Simulation summary

formula	symmetry	theory	volume [Å³ per atom]	experiment
CaWO4 (calcium tungstate)	P2/c	DFT-r2SCAN	12.8	CaWO4 (I41/a): volume 13.03 Å³/atom (diffraction)
Tb2Se3	Pnma	r2SCAN+rVV10	24.5	-
TaCoB (tantalum cobalt boride)	P-62m	DFT-r2SCAN	10.9	-
Hf3Se2 (hafnium selenide)	I4/mmm	r2SCAN+D4	21.5	-